Computed values

[PBEsol] Ba2CN2Br2 [C2/m], (010) surface, 11.5 Å film: theoretical smallest direct gap = 3.116 eV
[rVV10] rhombohedral aluminum chloride [R3̄], 2D form, 1 ML: theoretical smallest direct gap = 5.351 eV
[HSE06] BaCaZnBi2 [Cmc21], (100) surface, 4.8 Å film: theoretical smallest direct gap = 1.241 eV
[HSE06+D3(BJ)] monoclinic Bi₂Sb₄Se₄Te₅ [Cm]: theoretical smallest direct gap = 0.347 eV
[HSE06] cubic MgS₂ [Pa3̄], (001) facet, 12.1 Å thick film: theoretical smallest direct gap = 3.799 eV
[HSE06] SrMg5P4 [P-3m1], (11-20) surface, 4.2 Å film: theoretical smallest direct gap = 2.048 eV
[HSE12s] rhombohedral cadmium bromide [R3̄m], 2D form, 1 ML: theoretical smallest direct gap = 4.671 eV
[rVV10] monoclinic ordered GaSe₀.₅S₀.₅ [P2/m], 2D form, 1 ML: theoretical smallest direct gap = 1.825 eV
[LDA] monoclinic Pb₂HgO₂Cl₂ [C2/m], 2D form, 1 ML: theoretical smallest direct gap = 2.985 eV
[PBEsol] monoclinic potassium dichloroiodate [C2/c]: theoretical smallest direct gap = 2.320 eV
[PBEsol] monoclinic Al₆P₅Sb [C2], (100) facet, 17.7 Å thick film: theoretical smallest direct gap = 0.709 eV
[HLE17] SrSnS2 [Pmn21], (100) surface, 4.1 Å film: theoretical smallest direct gap = 2.635 eV
[HSE06] monoclinic zinc diarsenide: theoretical smallest direct gap = 0.904 eV; vs measured: band gap 1.05 eV (a direct gap, at an unstated temperature, from exciton absorption spectra)
[GW (G0W0 from PBEsol)] Mg2HgS3 [Fdd2]: theoretical smallest direct gap = 2.735 eV
[sX-LDA] AcAt3, (0001) film, about 12 Å thick, with Cl for the outermost At: theoretical smallest direct gap = 2.628 eV
[MGGAC] trigonal In₂Te [P3̄m1], (0001) facet, 5.5 Å thick film: theoretical smallest direct gap = 1.692 eV
[HISS] monoclinic InBiS₂ [C2/m], (010) facet, 3.7 Å thick film: theoretical smallest direct gap = 1.245 eV
[HSE06] CdZn2O3 [Cc]: theoretical smallest direct gap = 1.729 eV
[HSE06] AgGaS2 [Pna21], (010) surface, 11.9 Å film: theoretical smallest direct gap = 2.715 eV; vs measured: AgGaS2 (Pna21): band gap 2.7 eV (nanostructure, 295 K, optical absorption)
[rVV10] Y2CBr2 [R-3m], sheet, 3 layers: theoretical smallest direct gap = 0.912 eV
[HISS+SOC] tetragonal ordered PbS₀.₂₅Se₀.₅Te₀.₂₅ [P4/mmm], (110) facet, 12.3 Å thick film: theoretical smallest direct gap = 1.002 eV
[HSE06] YGaSe2 [R-3m], (11-20) surface, 8.1 Å film: theoretical smallest direct gap = 2.067 eV
[HSE06] tetragonal ordered CdS₀.₂Te₀.₈ [I4̄m2], (100) facet, 6.8 Å thick film: theoretical smallest direct gap = 1.937 eV
[HSEsol] Mg3SeTe2 [Cc], (010) surface, 13.3 Å film: theoretical smallest direct gap = 3.161 eV